{"compound": "purple plague (AuAl2)", "space_group": "Fm-3m", "system": "-0.5% uniaxial strain along [111]", "method": "EAM (force field)", "volume [Å³ per atom]": 20, "experimental value": "unstrained AuAl2 (Fm-3m): volume = 18.00 Å³/atom (diffraction)"}
{"compound": "Pt6Au5Zn", "space_group": "P-6m2", "system": "+0.8% biaxial strain in the (10-10) plane", "method": "PET-MAD-S 1.6 (machine-learned potential)", "volume [Å³ per atom]": 16}